Simulation summary

Task: estimate the DFT-r2SCAN result for hexagonal ScAu5 (P-62m, no. 189).
Answer: lattice constant a 5.029 Å and lattice constant c 4.900 Å

Q: What does DFT-r2SCAN give for antifluorite Mg2Si?
A: The lattice constant a is 6.328 Å.
In the lab, it shows a = 6.39 Å (fluorite, X-ray powder diffraction).

Task: estimate the DFT-r2SCAN result for hexagonal Ni5Al (P-62m, no. 189).
Answer: lattice constant a 4.316 Å and lattice constant c 4.033 Å

Q: What does DFT-PBEsol give for tetragonal PuOBr (P4/nmm, no. 129)?
A: The lattice constant a is 3.891 Å, the lattice constant c is 7.926 Å, the density is 9.408 g/cm³, the mean distance to the nearest neighbour is 2.572 Å and the shortest distance between two atoms is 2.279 Å.
As measured, it has a = 4.014, c = 7.556 Å and a density of 9.07 g/cm³ (tetragonal, PbFCl type).

Q: What does DFT-r2SCAN give for tetragonal ordered Hf0.5Zr2.5Ru2 (P4/mmm, no. 123)?
A: The lattice constant a is 3.261 Å and the lattice constant c is 17.24 Å.

Task: estimate the r2SCAN+D3(BJ) result for 1T-SnSe2.
Answer: lattice constant a 3.826 Å, lattice constant c 6.219 Å, density 5.828 g/cm³, mean distance to the nearest neighbour 2.712 Å and mean distance from Sn to its 6 nearest neighbours 2.712 Å
In experiments on it, a = 3.811 Å (CdI2 type (C6)) and the density is 6.01 g/cm³ (trigonal).

Q: What does DFT-r2SCAN give for tin at the arsenic position in monoclinic Pd2AsTe (P21/c, no. 14) (1 out of 8)?
A: The lattice constant a is 8.275 Å, the lattice constant b is 6.602 Å, the lattice constant c is 5.878 Å, the mean distance from the doped site to its 7 nearest neighbours is 2.775 Å and the change in volume per atom is 1.022 %.

Task: estimate the DFT-r2SCAN result for rhodium at the indium position in corundum-type In2O3 (1 out of 12).
Answer: lattice constant a 5.484 Å, lattice constant c 14.47 Å, mean distance from the doped site to its 6 nearest neighbours 2.081 Å and change in volume per atom -1.476 %

Q: What does DFT-r2SCAN give for Au substituting for In in TiAl3-type Pd3In (I4/mmm) (1 in 8)?
A: The lattice constant a is 4.081 Å, the lattice constant c is 7.648 Å, the mean distance from the doped site to its 12 nearest neighbours is 2.824 Å and the change in volume per atom is -0.373 %.

Q: What does DFT-r2SCAN give for Al substituting for Ge in GaGe2Bi (I-42d) (1 in 16)?
A: The lattice constant a is 6.013 Å, the lattice constant c is 12.17 Å, the mean distance from the doped site to its 4 nearest neighbours is 2.628 Å and the change in volume per atom is 0.063 %.

Q: What does r2SCAN+D3(BJ) give for trigonal Hf3TiSe4Te4 (P3m1, no. 156)?
A: The lattice constant a is 3.803 Å and the lattice constant c is 25.90 Å.

Task: estimate the HSE06+D3 result for tetragonal Y2O2BrI (P4mm, no. 99).
Answer: lattice constant a 3.865 Å, lattice constant c 9.013 Å, density 5.139 g/cm³, mean distance to the nearest neighbour 2.570 Å and mean spacing of the layers 9.013 Å

Task: estimate the DFT-PBEsol result for trigonal Zn8S5SeTe2 (P3m1, no. 156).
Answer: lattice constant a 3.938 Å and lattice constant c 25.80 Å

Q: What does DFT-r2SCAN give for tantalum at the aluminum position in monoclinic WAlO4 (C2/m, no. 12) (1 out of 6)?
A: The lattice constant a is 9.215 Å, the lattice constant b is 5.718 Å, the lattice constant c is 4.630 Å, the mean distance from the doped site to its 6 nearest neighbours is 1.966 Å and the change in volume per atom is 2.654 %.

Q: What does DFT-HSE06 give for ScIn4N5 (Cm)?
A: The lattice constant a is 11.63 Å, the lattice constant b is 3.515 Å, the lattice constant c is 8.582 Å, the density is 6.257 g/cm³, the mean distance to the nearest neighbour is 2.132 Å and the β of the conventional cell is 119.6 °.

Q: What does r2SCAN+D3(BJ) give for chlorine at the sulfur position (site 1 of 5) in monoclinic Sn3PtS5Se3 (Pm, no. 6) (1 out of 10)?
A: The lattice constant a is 6.402 Å, the lattice constant b is 3.726 Å, the lattice constant c is 11.84 Å, the mean distance from the doped site to its 3 nearest neighbours is 2.753 Å and the change in volume per atom is 0.907 %.

Task: estimate the DFT-PBEsol result for fluorine at the oxygen position (site 6 of 7) in rhombohedral K3Na3Nb8P5O35 (R32, no. 155) (1 out of 35).
Answer: lattice constant a 9.019 Å, lattice constant c 30.69 Å, mean distance from the doped site to its nearest neighbour 1.635 Å and change in volume per atom 1.010 %

Task: estimate the DFT-r2SCAN result for carbon at the nitrogen position (site 6 of 8) in rhombohedral Ga2AlB5N8 (R3m, no. 160) (3.12% C substitution).
Answer: lattice constant a 2.791 Å, lattice constant c 55.45 Å, mean distance from the doped site to its nearest neighbour 1.540 Å and change in volume per atom 0.207 %

Task: estimate the DFT-r2SCAN result for Sc4CNSe2 (P2/m).
Answer: lattice constant a 6.003 Å, lattice constant b 3.470 Å and lattice constant c 6.395 Å

Task: estimate the DFT-PBEsol result for a (100) film of InSnBi (about 9 Å thick).
Answer: lattice constant a 3.581 Å, lattice constant b 12.90 Å, mean distance to the nearest neighbour 3.209 Å and height between the outermost atoms 7.282 Å

Task: estimate the DFT-r2SCAN result for phosphorus at the nitrogen position in tetragonal La2ZnN2 (I4/mmm, no. 139) (1 out of 10).
Answer: lattice constant a 3.826 Å, lattice constant c 12.90 Å, mean distance from the doped site to its nearest neighbour 2.184 Å and change in volume per atom 4.395 %

Q: What does DFT-r2SCAN give for carbon at the nitrogen position in tetragonal LaN2 (I4/mmm, no. 139) (6.25% C substitution)?
A: The lattice constant a is 3.744 Å, the lattice constant c is 6.275 Å, the mean distance from the doped site to its nearest neighbour is 1.214 Å and the change in volume per atom is 1.345 %.

Q: What does DFT-r2SCAN give for a sheet of Ca2MnI6?
A: The lattice constant a is 7.625 Å and the height between the outermost atoms is 3.445 Å.

Task: estimate the DFT-r2SCAN result for orthorhombic ordered Ba0.75Ca0.25Te (Cmmm, no. 65).
Answer: lattice constant a 9.768 Å, lattice constant b 13.81 Å and lattice constant c 4.882 Å

Q: What does DFT-r2SCAN give for magnesium at the beryllium position in tetragonal BeCdSe2 (I-42d, no. 122) (1 out of 8)?
A: The lattice constant a is 5.766 Å, the lattice constant c is 11.01 Å, the mean distance from the doped site to its 4 nearest neighbours is 2.518 Å and the change in volume per atom is 2.776 %.

Q: What does DFT-r2SCAN give for Na substituting for Sr (next to 4 P and 3 Pt) in Sr4Pt3P (Pmm2) (1 in 16)?
A: The lattice constant a is 4.406 Å, the lattice constant b is 4.445 Å, the lattice constant c is 10.88 Å, the mean distance from the doped site to its 7 nearest neighbours is 3.192 Å and the change in volume per atom is -0.673 %.

Q: What does DFT-r2SCAN give for chlorine at the fluorine position (site 1 of 4) in monoclinic MgAu2F8 (P21/c, no. 14) (1 out of 32)?
A: The lattice constant a is 5.534 Å, the lattice constant b is 5.571 Å, the lattice constant c is 10.89 Å, the mean distance from the doped site to its 2 nearest neighbours is 2.378 Å and the change in volume per atom is 3.409 %.

Task: estimate the DFT-PBEsol result for Cd2Zn3S4Se (I-4m2).
Answer: lattice constant a 3.943 Å, lattice constant c 28.27 Å, density 4.746 g/cm³, mean distance to the nearest neighbour 2.385 Å and shortest distance between two atoms 2.342 Å

Q: What does DFT-r2SCAN give for Si substituting for Al in Zr2VAl3 (R-3m) (1 in 12)?
A: The lattice constant a is 5.297 Å, the lattice constant c is 12.91 Å, the mean distance from the doped site to its 6 nearest neighbours is 2.612 Å and the change in volume per atom is -1.015 %.

Task: estimate the DFT-r2SCAN result for Cu substituting for Pt in VPt2Pd6 (Fmmm) (1 in 6).
Answer: lattice constant a 3.879 Å, lattice constant b 11.57 Å, lattice constant c 11.71 Å, mean distance from the doped site to its 12 nearest neighbours 2.716 Å and change in volume per atom -0.730 %

Task: estimate the DFT-r2SCAN result for Fe2CoGe (F-43m).
Answer: lattice constant a 5.688 Å
Measurements on it find a = 5.76 Å (polycrystal, 295 K, X-ray diffraction).

Task: estimate the r2SCAN+rVV10 result for antimony at the molybdenum position (site 2 of 2) in orthorhombic TiMo2TaSe8 (Pmm2, no. 25) (1 out of 8).
Answer: lattice constant a 3.419 Å, lattice constant b 12.94 Å, lattice constant c 5.918 Å, mean distance from the doped site to its 6 nearest neighbours 2.737 Å and change in volume per atom 1.990 %